First-principles data

| crystal | symmetry | case | expt. | method | remark | result |
|---|---|---|---|---|---|---|
| tetragonal Zr2N2O | I4/mmm | (100) biaxial strain, ε = +3% | - | DFT-HSE06 | doubtful | effective mass of electrons 0.40 m_0 |
| zinc-blende CdSe | F-43m | - | CdSe (P63mc): volume = 28.05 Å³/atom (diffraction) | DFT (LDA) | - | V/N 27.1 Å^3/atom |
| tetragonal Mn2B | I4/mcm | uniaxial strain ε = -1.5% along [100] | unstrained Mn2B (I4/mcm): volume = 9.29 Å³/atom (diffraction) | DFT-r2SCAN | - | V/N 8.5 Å^3/atom |
| ErIrSi3 | I4mm | -1.6% uniaxial strain along [001] | - | PBEsol+SOC | - | total magnetic moment per atom 0.48 μB per atom |
| monoclinic Rb3KZn2Pb2 | Pm | (001)-plane biaxial strain: -2.25%, cell clamped out of plane | - | DFT-PBEsol | - | hole conductivity effective mass (directional harmonic mean) 1.043 m_0; energy relative to the unstrained structure 3.881 meV per atom; average in-plane stress (tensile positive) -0.695 GPa |
| MgMn3Se2Te2 | P3m1 | - | - | DFT-r2SCAN | - | V/N 29.3 Å^3/atom |
| trigonal CdTiTeO6 | P-31c | - | - | DFT-PBEsol | - | hole conductivity effective mass (directional harmonic mean) 1.658 m_0 |
| tetragonal Pb3Sn3S2Te4 | P4mm | - | - | DFT-r2SCAN | - | V/N 31.5 Å^3/atom |
| orthorhombic Mg2HgS2Te | Imm2 | - | - | DFT-r2SCAN | - | computed electronic band gap 1.49 eV |
| HfGeO4 | I-4m2 | - | HfGeO4 (I41/a): bulk modulus = 242 GPa | DFT-r2SCAN | - | incompressibility 195 GPa |
| tetragonal ScTa2Ga4 | I4/mmm | (001) biaxial strain, ε = +0.75% | - | SevenNet-l3i5 (machine-learned potential) | - | energy relative to the unstrained structure 1.049 meV per atom; average in-plane stress (tensile positive) 1.253 GPa |
| rhombohedral YNiCuZn | R3m | uniaxial strain ε = -2% along [11-20] | - | DFT-r2SCAN | - | a 4.167 Å; c-axis length 13.60 Å; density 6.840 g/cm³; average nearest-neighbor distance ⟨dNN⟩ 2.508 Å; shortest Ni–neighbor distance in the first coordination shell 2.408 Å; longest center-to-vertex distance in the Ni coordination polyhedron 3.009 Å |
| tetragonal BaAg2P2 | I4/mmm | - | - | DFT-r2SCAN | - | density 6.458 g/cm³; average nearest-neighbor distance ⟨dNN⟩ 2.672 Å; a 4.526 Å; c-axis length 10.42 Å; average Ag-site bond length (4 nearest neighbors) 2.694 Å |
| orthorhombic CrMnSb2O8 | Cmmm | - | - | PBEsol+DMFT | - | largest long-lived d-shell local moment in the paramagnetic state 3.880 Bohr magnetons; maximum equal-time d-shell moment 3.953 Bohr magnetons |
| orthorhombic C5H7Br2N5 | Pnma | - | - | sX-LDA | doubtful | hole conductivity effective mass (directional harmonic mean) 2.148 m_0 |
| o-HfO2 | Pca21 | uniaxial strain ε = -2.25% along [001] | - | mBJ | - | hole conductivity effective mass (directional harmonic mean) 2.148 m_0 |
| ZrSnTe10 | Amm2 | at 8 GPa | - | r²SCAN+rVV10 | - | a 12.48 Å; b 3.845 Å; c-axis length 14.04 Å; density 7.321 g/cm³; average nearest-neighbor distance ⟨dNN⟩ 2.935 Å; shortest Te–neighbor distance in the first coordination shell 2.871 Å |
| Cu4Sn2Te5S | Cm | - | - | MACE-MPA-0 (machine-learned potential) | - | lowest zone-center optical phonon frequency (negative if imaginary) 20.11 cm^-1 |
| trigonal TiPt2S2Se4 | P3m1 | - | - | HSE06+D3(BJ) | - | V/N 19.2 Å^3/atom |
| Sc4RhAu2Ga | R-3m | - | - | DFT-PBEsol | - | single-crystal elastic constant C33 200.4 GPa; single-crystal elastic constant C44 34.04 GPa; Voigt-Reuss-Hill Poisson ratio ν_VRH 0.347; longitudinal acoustic velocity (polycrystalline average) 4.420 km s⁻¹; transverse sound velocity vt of the polycrystalline aggregate 2.137 km s⁻¹; θD from elastic constants 272.2 K |
| rhombohedral CsIn4I5 | R-3m | - | - | DFT-HSE06 | - | density 4.385 g/cm³; average nearest-neighbor distance ⟨dNN⟩ 3.569 Å; a 5.083 Å; c-axis length 62.27 Å; average Cs-site bond length (6 nearest neighbors) 3.828 Å |
| hexagonal Mn4SiC2As | P-6m2 | - | - | DFT-HSE06 | not the ground state; doubtful | V/N 12.6 Å^3/atom |
| trigonal Ta2TiSi2C5 | P3m1 | ordering with P3m1 symmetry, 20% of pairs unlike | - | DFT-r2SCAN | - | a 3.241 Å; c-axis length 13.64 Å; density 7.043 g/cm³; average nearest-neighbor distance ⟨dNN⟩ 1.977 Å |
| monoclinic Cu3AgZn2Si2Te8 | C2 | (010) biaxial strain, ε = +0.5% | - | DFT-HSE06 | - | strong-absorption onset (α = 10 μm⁻¹) 1.842 eV; 589 nm reflectivity 32.16 %; optical constant n at 589 nm 3.436; extinction coefficient at 589 nm 0.762; optical constant n at 193 nm 1.999; extinction coefficient at 193 nm 2.247 |
| RuTi2O6 | P312 | -0.75% biaxial strain in the (0001) plane | - | DFT-r2SCAN | - | V/N 10.3 Å^3/atom |
| trigonal HfW2Se8 | P-3m1 | - | - | vdW-DF2 | - | E_f -0.38 eV/atom |
| orthorhombic Ti3Nb3Pt2 | Pmm2 | - | - | PET-OMat-S (machine-learned potential) | without LO-TO splitting | highest phonon wavenumber at q = 0 (without LO–TO splitting) 318 cm^-1 |
| tetragonal SrCaSn2O6 | P4/mmm | - | - | evGW0@r²SCAN | - | computed electronic band gap 3.98 eV |
| rhombohedral PbIn2O4 | R-3m | - | - | rev-vdW-DF2 | - | E_f -1.44 eV/atom |
| orthorhombic B4PAsSb2 | Amm2 | - | - | DFT-PBEsol | - | V/N 15.1 Å^3/atom |
| hexagonal FeO | P63/mmc | parallel (FM) spin order | FeO (R-3m): volume = 10.04 Å³/atom (12 K, diffraction) | DFT (LDA) | - | V/N 10.7 Å^3/atom |
| orthorhombic K2TlPO4 | Imm2 | (001) biaxial strain, ε = -1.5% | - | DFT-PBEsol | - | energy relative to the unstrained structure 2.295 meV per atom; average in-plane stress (tensile positive) -1.229 GPa |